* Hf4ZnSn in P4/mmm, 1 + 1 superlattice: vdW-DF3-opt1 average volume per atom 20.4 A^3/atom
* ordered Cd0.5Hg0.5Te in #156, (1+1) SL: DFT (r2SCAN) bulk modulus 40 GPa
* Al2SeSBrCl in #6, (1+1) SL: r2SCAN+D3(BJ) average volume per atom 25.2 A^3/atom
* MoCrP2 in #187, (4+4) SL: r2SCAN-L ΔHf -0.50 eV atom⁻¹
* Sn2Ca3Sr3O in #164, (2+2) SL: DFT (PBEsol) bulk modulus 35 GPa
* CaTiSb2 in R-3m: DFT (PBEsol) electronic density of states near the Fermi level (within about 0.4 eV) 0.478 states/eV per atom
* ordered FeCo2Al0.5Ga0.5 in #123, (1+1) SL: MACE-MPA-0 (machine-learned potential) bulk modulus 214 GPa
* Ag2LuYTe4 in #164, (1+1) SL: PET-OMat-S (machine-learned potential) average volume per atom 28.6 A^3/atom
* GeBiSe in #12: r2SCAN+D3(BJ) average nearest-neighbor distance around Bi (CN = 3) 2.849 Å
* Pd3Pt2Co2Fe in #107, (1+1) SL: PBEsol+SOC net magnetic moment μ 1.00 Bohr magnetons per atom
* CoGaGe in Pnma: DFT (LDA) electronic density of states near the Fermi level (within about 0.4 eV) 0.595 states/eV per atom
* ordered Ba0.5Sr0.5CuSi2 in #38, (1+1) SL: DFT (r2SCAN) calculated E_gap 0.00 eV
* AuAgF4 in #47, (1+1) SL: DFT (r2SCAN) electronic density of states near the Fermi level (within about 0.4 eV) 0.419 states/eV per atom
* NiCoPtIr3 in #7, (2+2) SL: hybrid DFT (HSE06) electronic density of states near the Fermi level (within about 0.4 eV) 0.597 states/eV per atom
* MnCuCo4Sn2 in P4/mmm, 1 + 1 superlattice: SevenNet-l3i5 (machine-learned potential) ΔHf 0.03 eV atom⁻¹
* NiFeRh2Zr8 in #90, (2+2) SL: MGGAC electronic density of states near the Fermi level (within about 0.4 eV) 1.097 states/eV per atom
* B2SbP in #26: MGGAC CBM effective mass 0.28 mₑ
* ZnAs2 in #98: optB88-vdW calculated E_gap 0.22 eV; vs measured: ZnAs2 (monoclinic, P21/c): band gap = 1.05 eV (exciton optical spectroscopy)
* hexagonal SnTi3: DFT (LDA) (remark: doubtful: it includes the strain energy of another functional's geometry) ΔHf -0.34 eV atom⁻¹
* Ge3SSeTe in #44: DFT (r2SCAN) average volume per atom 24.2 A^3/atom
* ScZrLaSi in #12, (2+2) SL: DFT (r2SCAN) electronic density of states near the Fermi level (within about 0.4 eV) 1.155 states/eV per atom
* MoCs2Br6 in #164: hybrid DFT (HSE06) highest spin moment of any atom 1.747 Bohr magnetons
* InSH in #6: r2SCAN+D3(BJ) ΔHf -0.49 eV atom⁻¹
* chalcopyrite AlAgS2 in #122: hybrid DFT (HSE06) (remark: doubtful: two programs disagree under PBEsol) average volume per atom 21.4 A^3/atom; vs measured: volume = 20.80 Å³/atom (diffraction)
* CdNiSn2N4 in I-4, 1 + 1 superlattice: SevenNet-l3i5 (machine-learned potential) Debye temperature ΘD from the average sound velocity 310.1 K
* CuSrO2 in #63: SCAN+rVV10 (remark: doubtful: it includes the strain energy of another functional's geometry) ΔHf -2.01 eV atom⁻¹
* ordered Zr1.5Ti1.5Sn in #187, (1+1) SL: SCAN reflectance R at λ = 589 nm 55.72 %, index of refraction at 589 nm 2.847, Im(ñ) at 589 nm 3.304, index of refraction at 193 nm 1.674, Im(ñ) at 193 nm 2.618
* BiAu4In2Sb in #38, (1+1) SL: DFT (r2SCAN) D_calc 12.46 g/cm3, avg. NN distance rNN 2.839 Å, cell parameter a 8.238 Å, cell parameter along the b axis 4.023 Å, c 10.84 Å, average nearest-neighbor distance around Sb (CN = 5) 2.836 Å
* AlW2Nb in #123: mBEEF electronic density of states near the Fermi level (within about 0.4 eV) 0.736 states/eV per atom
* ThPbS3 in P21/m: MACE-MPA-0+D3(BJ) (machine-learned potential) Hill-averaged shear modulus GH 27.85 GPa, polycrystalline Young's modulus (Hill) 72.85 GPa, largest normal-mode wavenumber at the simulation cell's Brillouin-zone center 310.1 cm-1, polycrystalline Poisson's ratio ν (Hill average) 0.308, vL (polycrystal) 3.742 km s⁻¹, polycrystalline transverse sound velocity 1.972 km s⁻¹
* VNbTe4 in #164, (4+4) SL: PBEsol+DMFT calculated E_gap 0.00 eV
* Cu2Co8WTa in #115, (1+1) SL: v2-sregTM reflectance R at λ = 589 nm 61.14 %, index of refraction at 589 nm 3.459, Im(ñ) at 589 nm 3.965, index of refraction at 193 nm 1.002, Im(ñ) at 193 nm 2.488